DFT results

PBEsol run on TiVO4 (I-4m2), started as Imm2 finished: magnetic moment = 0.15 μ_B/atom
PBE+U run on yttrium iron nickel oxide (YFe4Ni3O12) (Im-3, no. 204) finished: magnetic moment = 1.15 μ_B/atom
PBEsol run on Ti-Ta-Co-Cu compound Ti3Ta2Co4Cu (P4mm, no. 99), on the lattice of Ti3Ta2Ru4Cu finished: magnetic moment = 0.43 μ_B/atom
PBEsol run on Co-Ni-Cu compound CoNi2Cu (C2/m, no. 12), -1% biaxial strain in the (001) plane finished: magnetic moment = 0.68 μ_B/atom
r2SCAN run on manganese cobalt oxide (Mn2CoO3) (P-3m1, no. 164) finished: magnetic moment = 2.04 μ_B/atom
PW91 run on Co-Cu compound CoCu (P-6m2, no. 187), -2.4% biaxial strain in the (11-20) plane finished: magnetic moment = 0.80 μ_B/atom
PBE+U run on Li5VP2O9 (I4/mcm), +1% biaxial strain in the (100) plane finished: magnetic moment = 0.12 μ_B/atom
PBE+U run on lithium iron fluoride (Li2FeF5) (C2/c, no. 15) finished: magnetic moment = 0.00 μ_B/atom
RPBE run on Ni2SiO4 spinel, spins ferromagnetic finished: magnetic moment = 0.57 μ_B/atom
PBE run on iron cobalt telluride (FeCo2Te4) (C2/m, no. 12), at 10 GPa finished: magnetic moment = 0.10 μ_B/atom
LDA run on Mn-Fe-Ni compound Mn3Fe2Ni5 (P4/mmm, no. 123) finished: magnetic moment = 1.95 μ_B/atom
WC run on HFeSe2 (Cmcm, no. 63) finished: magnetic moment = 0.24 μ_B/atom
r2SCAN run on zircon-type CeVO4, +1.6% biaxial strain in the (100) plane finished: magnetic moment = 0.17 μ_B/atom
RPBE run on Mn2BiBr (P3m1) finished: magnetic moment = 0.00 μ_B/atom
WC run on L10 FePt, +1.6% biaxial strain in the (001) plane finished: magnetic moment = 1.64 μ_B/atom [experimental value: unstrained FePt (P4/mmm): net moment = 1.7 μB/atom]
PBEsol run on Co-Cu-Ni compound CoCu2Ni (P3m1, no. 156) finished: magnetic moment = 0.53 μ_B/atom
PW91 run on indium chromium oxide (InCrO3) (Pna2_1, no. 33), +0.8% biaxial strain in the (100) plane finished: magnetic moment = 0.60 μ_B/atom
PBEsol run on L10 NiPd (P4/mmm, no. 123), +1.2% shear strain between [100] and [001] finished: magnetic moment = 0.53 μ_B/atom
PBE run on Lu-Y-Co compound LuYCo4 (F-43m, no. 216) finished: magnetic moment = 0.62 μ_B/atom
PBE run on Ca2Mn3Ge2 (Pmma) finished: magnetic moment = 0.00 μ_B/atom
PBE+U run on barium scandium cobalt oxide (BaScCo2O5) (P4/nmm, no. 129) finished: magnetic moment = 0.11 μ_B/atom
LDA run on Fe2Co2Au3 (I4mm) finished: magnetic moment = 1.30 μ_B/atom
LDA run on ZrV2SSe5 (P3m1, no. 156), -2.4% biaxial strain in the (0001) plane finished: magnetic moment = 0.09 μ_B/atom
r2SCAN run on SrB2VO6 (R-3, no. 148) finished: magnetic moment = 0.10 μ_B/atom